When BaTiAs2O8 (C2/m) is calculated with r2SCAN, the formation energy from the elements is -2.29 eV per atom.

When YFe2Ga2C (P4/mmm) (under biaxial strain of +3% in the (001) plane, other dimensions fixed) is calculated with PET-OMat-S (machine-learned potential), the strain energy per atom is 25.95 meV/atom and the mean in-plane stress σ_∥ (positive = tensile) is 8.975 GPa.

When Ta4Cr3RuN4 (I4mm) is calculated with r2SCAN, the crystal density is 12.76 g/cm^3, the average nearest-neighbour interatomic distance is 2.101 Å, the a-axis lattice constant is 4.252 Å, the unit cell dimension c is 14.92 Å, the nearest-neighbor distance averaged over Cr atoms is 2.070 Å and the nearest-neighbor distance averaged over Ru atoms is 2.088 Å.

When ordered Nb0.125Ta0.875 (P4/mmm) is calculated with r2SCAN+rVV10, the electronic density of states near the Fermi level (within about 0.2 eV) is 1.304 states/eV per atom.

When Li3H3I2ClBr3 (Cm) is calculated with PET-OMat-S+D3(BJ) (machine-learned potential), the volume is 24.0 Å3/atom.

When MgTlBiCl6 (P312) ((11-20) plane strained biaxially by +2.4%) is calculated with RS-DDH, the calculated smallest direct gap is 5.588 eV.

We ran PBEsol on NaLi2Ac3Sb3H3 (R3) and found that its crystal density is 7.130 g/cm^3, its average nearest-neighbour interatomic distance is 2.404 Å, its a-axis lattice constant is 8.037 Å, its unit cell dimension c is 13.57 Å, its nearest-neighbor distance averaged over Li atoms is 2.092 Å and its nearest-neighbor distance averaged over Na atoms is 2.353 Å.

We ran TASK on KNaRb2Se2 (P4mm) (remark: doubtful) and found that its hole conductivity effective mass (directional harmonic mean) is 2.303 m_0.

We ran r2SCAN on Ga3AlN3Sb (Cm) ((001) plane strained biaxially by -1.2%) and found that its volume is 14.4 Å3/atom.

We ran PBEsol on Pt2PdGa (P4/mmm) and found that its volume is 14.6 Å3/atom.

We ran PBEsol on Sc2HfRh2 (P-3m1) and found that its volume is 19.2 Å3/atom.

When ordered Cs0.75Rb0.25O (C2) is calculated with GAM, the hole conductivity effective mass (directional harmonic mean) is 4.471 m_0.

When rock-salt SnSb (Fm-3m) is calculated with PET-OMAD-S (machine-learned potential), the polycrystalline longitudinal sound velocity is 3.579 km s⁻¹, the transverse acoustic velocity v_T in polycrystalline form is 1.956 km s⁻¹ and the Debye temperature Θ_D from the average sound velocity is 213.5 K. In the lab, SnSb (rhombohedral, incommensurately modulated superlattice, R-3m) shows a Debye temperature of 208 K (calorimetric, specific heat).

We ran PBEsol on NaGeP (R3m) (remark: without LO-TO splitting) and found that its highest Γ-point phonon frequency is 364 cm^-1.

We ran HSE06 on ZrIrSb (F-43m) (-3.6% biaxial strain in the (001) plane, other dimensions held) and found that its calculated band gap is 2.07 eV. In the lab, unstrained ZrIrSb (F-43m) shows an optical gap of 1.9 eV (diffuse reflectance).

We ran AK13 on ordered Mg0.5Cd0.5S (I-42d) and found that its calculated band gap is 4.08 eV.

We ran RS-DDH on La2ZnHfO6 (R-3) and found that its calculated smallest direct gap is 6.444 eV.

When CaThI4Br2 (C2) is calculated with rev-vdW-DF2 (remark: doubtful: it includes the strain energy of another functional's geometry), the formation energy from the elements is -1.81 eV per atom.

When Sc2RhSn (P4/mmm) is calculated with HSE06 (remark: doubtful: it includes the strain energy of another functional's geometry), the formation energy from the elements is -0.89 eV per atom.

We ran PBEsol on Co4CdInGe4 (C2/m) and found that its volume is 14.8 Å3/atom.

We ran r2SCAN on K2HgBrCl3 (Cm) and found that its crystal density is 3.649 g/cm^3, its average nearest-neighbour interatomic distance is 2.781 Å, its a-axis lattice constant is 14.00 Å, its lattice parameter b is 4.254 Å, its unit cell dimension c is 8.225 Å and its interaxial angle β in the conventional cell is 120.2 deg.

When VCr2Rh9 (P-3m1) is calculated with PBEsol, the K_0 is 277 GPa.

When IrPt (R-3m) is calculated with r2SCAN, the Debye temperature Θ_D from the average sound velocity is 339.7 K.

When Ta2WRu3 (Amm2) is calculated with PET-MAD-S 1.6 (machine-learned potential), the Hill shear modulus is 46.25 GPa, the Hill Young's modulus E_H is 130.6 GPa, the Poisson's ratio ν_H in the Hill approximation is 0.412, the polycrystalline longitudinal sound velocity is 4.510 km s⁻¹, the transverse acoustic velocity v_T in polycrystalline form is 1.748 km s⁻¹ and the Debye temperature Θ_D from the average sound velocity is 236.5 K.

When Ta3MoO6 (R3) is calculated with r2SCAN, the volume is 11.3 Å3/atom.

When CaAl3Ge (Cm) (using the CaGa3Ge cell parameters) is calculated with vdW-DF-cx, the electronic density of states near the Fermi level (within about 0.2 eV) is 0.294 states/eV per atom.

When Gd3GaO6 (R3) is calculated with PBEsol+U, the total magnetic moment per atom is 2.10 μB per atom.

When Ni3Sn4 (C2/m) (+3.6% shear strain between [010] and [100]) is calculated with PET-OMat-S (machine-learned potential), the lowest Γ-point phonon frequency excluding acoustic modes (imaginary reported as negative) is 93.20 cm^-1.

We ran r2SCAN on MgCd2HgTe4 (P3m1) and found that its calculated band gap is 0.76 eV.

We ran LDA on CsYRuH6 (F-43m) and found that its formation energy from the elements is -0.33 eV per atom.

We ran HSE06 on zincblende cadmium(II) sulfide (F-43m) (under uniaxial strain of +0.5% in the [001] direction) and found that its calculated band gap is 1.89 eV. Measurements on unstrained CdS (sphalerite, F-43m) find a band gap of 2.42 eV (298 K).

When spinel nickel germanate (at 16 GPa) is calculated with PET-OMat-S (machine-learned potential), the lowest Γ-point phonon frequency excluding acoustic modes (imaginary reported as negative) is 162.7 cm^-1.